compound	space group	case	measured	functional	remark	volume per atom [Å³/atom]
LaCuSi	P63/mmc	-	volume 21.41 Å³/atom (diffraction)	HSE06	-	22
TlAgS	P4/nmm	-	-	HSE06	-	25
Y$_2$CS	R3m	-	-	PET-OMat-S+D3(BJ) (machine-learned potential)	-	19
TaRhCuPt$_3$	R3m	-	-	r2SCAN	-	15
LiHg2InSe2S2	C2	1 + 1 superlattice	-	rSCAN	-	26
MnCoNi$_2$	P4/mmm	-	-	PET-OMat-S (machine-learned potential)	-	11
TiGaRuIr	R$\bar{3}$m	4/4 superlattice	-	SevenNet-l3i5 (machine-learned potential)	-	15
Sc$_3$BiSbTe	P2/c	2/2 superlattice	-	HSE12	-	26
ordered Hf$_{1.5}$Ti$_{1.5}$Al	Pmm2	1/1 superlattice	-	r2SCAN	-	19
ScTiAu2	Pmm2	1 + 1 superlattice	-	r2SCAN	doubtful	18
MgIrRuCoC	Pmmm	1 + 1 superlattice	-	PBEsol	-	12
ZrTiPt$_2$Si$_4$	Amm2	1/1 superlattice	-	HSE06	-	16
W2SiGe3	Amm2	-	-	HSE06	-	15
ZrTiIr	Imma	-	-	GAM	-	18
BaSrZr$_2$As$_4$	P$\bar{6}$m2	1/1 superlattice	-	TM	-	25
Bi$_2$TaNbO$_8$	P$\bar{1}$	2/2 superlattice	-	r2SCAN	-	13